First-principles data

cubic Mo (space group Im3̄m) / MACE-MPA-0 (machine-learned potential) / incompressibility 307 GPa [expt.: bulk modulus 259 GPa (polycrystal, 97.3% dense, ultrasonic interferometry with X-ray diffraction to 12 GPa)]
tetragonal Cr2 Cu1 Se4 (space group I4₁/amd), In on the Cu site, substitution level 1/4 / SevenNet-l3i5 (machine-learned potential) / ΔE_sub -0.5 eV
monoclinic Al1 Ga2 In2 P5 (space group Cm) / DFT (PBEsol) / minimum nearest-neighbour distance 2.342 Å
monoclinic Al1 As4 Ga1 In2 (space group Pm) / DFT (PBE) / atomic volume 27 Å³ per atom
monoclinic ordered Mg₀.₅Zn₀.₅O (space group C2/m) / r2SCAN meta-GGA / calculated energy band gap 3.0 eV [expt.: Mg0.5Zn0.5O (alloy, P63mc): band gap 4.5 eV (film)]
CaCu5-type LaCu₅ / SCAN (remark: doubtful: it includes the strain energy of another functional's geometry) / heat of formation -0.2 eV/atom [expt.: formation enthalpy -75.7 kJ/mol (298 K)]
rhombohedral Bi1 Na1 S1 Se1 (space group R3m) / AM05 / heat of formation -0.8 eV/atom
cubic Al4 La3 O12 Y1 (space group Im3̄m) / DFT (PBE) / ρ 6.158 g/cm3 / average nearest-neighbour interatomic distance 2.049 Å / cell length a 7.574 Å / average distance between La and its 12 nearest neighbours 2.686 Å / average distance between Y and its 12 nearest neighbours 2.654 Å